Simulation summary

formula & space group & case & functional & remark & maximum zone-center phonon frequency (no LO-TO splitting) [cm⁻¹] & lab value \\
\hline
Ti$_2$FeN & R$\bar{3}$m, no. 166 & - & PBEsol & without LO-TO splitting & 578 & - \\
LaTlS$_2$ & R$\bar{3}$m, no. 166 & - & PBEsol & without LO-TO splitting & 237 & - \\
MnFe2Pt2Pd & P4/mmm & - & PET-OMat-S (machine-learned potential) & without LO-TO splitting & 236 & - \\
tetragonal BaTiO$_3$ & - & - & PBEsol & without LO-TO splitting & 514 & highest zone-centre phonon 515 cm⁻¹ (single crystal, Raman) \\
Ag$_2$Te$_3$ & Immm, no. 71 & - & PBEsol & without LO-TO splitting & 157 & - \\
Cs$_3$RbBr$_4$ & Im$\bar{3}$m, no. 229 & - & rev-vdW-DF2 & without LO-TO splitting & 97 & - \\
C$_3$H$_{12}$GaN & R3m, no. 160 & at 6 gigapascals & PET-MAD-S 1.6+D3(BJ) (machine-learned potential) & without LO-TO splitting & 3135 & - \\
MgAu$_2$SiS$_4$ & I$\bar{4}$2m, no. 121 & - & PET-OMat-S (machine-learned potential) & without LO-TO splitting & 462 & - \\
MnTiCu & P4/nmm, no. 129 & - & PET-OMat-S (machine-learned potential) & without LO-TO splitting & 289 & - \\
Mg3Cu4Al & I4/mmm & - & PET-MAD-S 1.6 (machine-learned potential) & without LO-TO splitting & 318 & - \\
Ag$_4$SeF$_2$ & P2/m, no. 10 & - & SevenNet-l3i5 (machine-learned potential) & without LO-TO splitting & 270 & - \\
Sr2YO3F & P4/nmm & - & SevenNet-0+D3(BJ) (machine-learned potential) & without LO-TO splitting & 608 & - \\
Fe2MnPd & Fm-3m & - & PBEsol & without LO-TO splitting & 234 & - \\
V$_2$MoGe$_6$ & C222, no. 21 & - & PBEsol & without LO-TO splitting & 285 & - \\
Zn$_6$Te$_5$Se & C2/m, no. 12 & - & PBEsol & without LO-TO splitting & 154 & - \\
HgAlInSe2Te2 & C2 & - & MACE-MPA-0+D3(BJ) (machine-learned potential) & without LO-TO splitting & 322 & - \\